{"formula": "Ni12Ti2Si7", "sg": "P-3", "xc": "DFT (PBEsol)", "calculated band gap [eV]": 0.0}
{"formula": "RuMnLaP2", "sg": "I-4m2", "xc": "r2SCAN meta-GGA", "lattice constant a [Å]": 3.992, "lattice constant c [Å]": 10.62, "density [g/cm³]": 7.003, "mean distance to the nearest neighbour [Å]": 2.461}
{"formula": "MoNb2O6", "sg": "P-31m", "xc": "WC", "remark": "doubtful: it includes the strain energy of another functional's geometry", "energy of formation [eV per atom]": -2.4}
{"formula": "Bi2SnAgTe4", "sg": "P2/m", "xc": "r2SCAN-L", "volume [Å³ per atom]": 31}
{"formula": "AlTa5", "sg": "C2/m", "case": "under 9 GPa", "xc": "HSE06 hybrid DFT", "volume [Å³ per atom]": 17}
{"formula": "Pb6CdSe7", "sg": "I4/mmm", "xc": "r2SCAN meta-GGA", "remark": "doubtful", "mean electron mass [electron masses]": 0.20}
{"formula": "InTlF2", "sg": "Amm2", "xc": "optB88-vdW", "calculated band gap [eV]": 1.5}
{"formula": "C2H4Sb4", "sg": "P2_1/c", "case": "-2% isotropic strain within the (010) plane", "xc": "HSE12s", "calculated band gap [eV]": 0.0}
{"formula": "CuAu-I-type MnPt", "xc": "DFT (PBEsol)", "remark": "doubtful: the run may have ended in a false, metastable or unconverged electronic or spin state", "density of states within about 0.4 eV of the Fermi level [states/eV per atom]": 0.631}
{"formula": "Cd6S2SeTe3", "sg": "P3m1", "case": "-2.4% isotropic strain within the (10-10) plane", "xc": "PET-MAD-S 1.6+D3(BJ) (machine-learned potential)", "energy relative to the unstrained cell [meV/atom]": 6.921, "mean in-plane stress, positive in tension [GPa]": -1.524}
{"formula": "Pr2GeBr2", "sg": "P-3m1", "xc": "rev-vdW-DF2", "density of states within about 0.2 eV of the Fermi level [states/eV per atom]": 2.911, "spin polarisation near the Fermi level [%]": 92.01, "largest spin moment on one atom [μB]": 1.975}
{"formula": "SrO (strontium monoxide)", "sg": "Pm-3m", "case": "under 20 GPa", "xc": "r2SCAN meta-GGA", "calculated smallest direct gap [eV]": 3.166, "measured": "SrO (Fm-3m): smallest direct gap = 5.79 eV (at X, at an unstated temperature, by optical measurements, on a single crystal)"}
{"formula": "Co13Ti3", "sg": "P-6m2", "xc": "PBEsol+DMFT", "largest lasting moment of a d shell in the paramagnet [μB]": 0.556, "largest instantaneous moment of a d shell [μB]": 1.615, "mass enhancement of the quasiparticles": 1.745}
{"formula": "Mo4WNb2", "sg": "Fmm2", "xc": "PET-OMAD-S (machine-learned potential)", "lowest optical phonon at the zone centre (negative if imaginary) [cm⁻¹]": 53.54}
{"formula": "Ta3GeN", "sg": "Cmcm", "xc": "HSE06 hybrid DFT", "calculated band gap [eV]": 0.0}
{"formula": "kesterite-type ZnCu2GeTe4", "xc": "DFT-LDA", "calculated band gap [eV]": 0.0}